Calculated properties

At the LDA level, a (010) slab of HfWO4 (space group Cmmm) (10.4 Å slab) shows a work function of 3.5 eV. According to r²SCAN, a (001) slab of Ag2Al3 (space group C2/m) (15.0 Å slab) has a work function of 4.4 eV. According to PBE, the (010) surface of TaNb2C3 (space group Immm) (4.5 Å film) has a work function of 3.3 eV. According to LDA, a 2D sheet of FePTe3 (space group R-3) (2 layers thick) (remark: doubtful) has a work function of 4.8 eV. According to PBE, a (100) film of NbAl3 (about 8 Å thick, with Ga for the outermost Al) has a work function of 4.1 eV. At the PBE level, a (110) slab of Fe2CoNi (space group Pmmm) (8.2 Å slab) shows a work function of 4.8 eV. According to PBE, a (111) slab of Fe3Ge (t ≈ 8 Å, outermost Fe atoms replaced with Pt) has a work function of 4.9 eV. At the PBE+D3(BJ) level, a 2D sheet of 1T-titanium(IV) selenide (1L) shows a work function of 5.3 eV. At the PBE level, a (001) slab of Fe3Ni2 (space group Immm) (20.0 Å slab) shows a work function of 4.4 eV. At the PBEsol level, a (11-20) slab of CdMnTe2 (space group P-3m1) (6.1 Å slab) shows a work function of 4.7 eV. At the r²SCAN level, the (001) surface of Ti (space group Fm-3m) (4.1 Å film) shows a work function of 4.1 eV. Measurements on Ti (hcp, P63/mmc) find a work function of 4.33 eV. According to r²SCAN, a (11-20) slab of Si2CGe (space group R3m) (6.7 Å slab) has a work function of 4.7 eV. According to LDA, a 2D sheet of NbMoSe4 (space group Pmma) (4 layers thick) (remark: doubtful: the cell may not be fully relaxed) has a work function of 5.9 eV. According to PBE, the (110) surface of NbWC2 (space group P4/mmm) (4.4 Å film) has a work function of 3.9 eV. At the PBE level, the (11-20) surface of LiNbO2 (space group P63/mmc) (4.3 Å film) shows a work function of 2.6 eV. At the PBEsol level, a (100) slab of SnSi (space group Pmma) (6.4 Å layer with hydrogen surface passivation) shows a work function of 4.0 eV. According to PBE, a (001) slab of zirconium diarsenide (space group Pnma) (18.0 Å slab) has a work function of 4.2 eV. According to PBEsol, a (100) slab of ruthenium oxide (t ≈ 11 Å, outermost O atoms replaced with Se) has a work function of 5.0 eV. At the r²SCAN level, a (001) film of PdAs2 (about 9 Å thick) shows a work function of 5.0 eV. According to optB88-vdW, the (100) surface of SrCu2Ge2 (space group I4/mmm) (8.4 Å film) has a work function of 4.1 eV. According to PBE, a (0001) slab of HgSn3 (space group P63/mmc) (11.0 Å slab) has a work function of 4.2 eV. At the rev-vdW-DF2 level, a (110) slab of LiPdGa2 (space group Fm-3m) (8.8 Å slab) shows a work function of 3.8 eV. According to PBE, the (100) surface of Ni2Cu5 (space group C2/m) (11.9 Å film) has a work function of 4.6 eV. At the LDA level, a (110) slab of LaCd (roughly 11 angstroms thick) shows a work function of 3.2 eV. At the PBE level, a (11-20) slab of iron palladium (space group R-3m) (6.8 Å slab) shows a work function of 4.4 eV. At the rev-vdW-DF2 level, a (010) slab of BaScGa8 (space group C2/m) (9.2 Å slab) shows a work function of 4.0 eV. At the LDA level, the (110) surface of Mo (space group Im-3m) (13.4 Å film) shows a work function of 5.1 eV. When the (110) surface of Mo (Im-3m) is measured, the work function is 4.95 eV ((110) face). According to PBE, a (11-20) slab of WC-type molybdenum mononitride (4.3 Å slab) has a work function of 4.1 eV. Experiment gives MoN (phase not stated) a work function of 5.33 eV (capacitor top electrode material). According to PBEsol, a (10-10) slab of PtCu5 (space group P-3m1) (6.8 Å slab) has a work function of 4.8 eV. At the PBE level, the (110) surface of MnZn (space group Pm-3m) (10.4 Å film) shows a work function of 4.4 eV. At the PBE level, a (11-20) slab of LaCuGe (space group P63/mmc) (6.4 Å slab) shows a work function of 3.2 eV. At the PBE+D3(BJ) level, a 2D sheet of ZrSnSe4 (space group C2/m) (2 layers thick) shows a work function of 5.9 eV.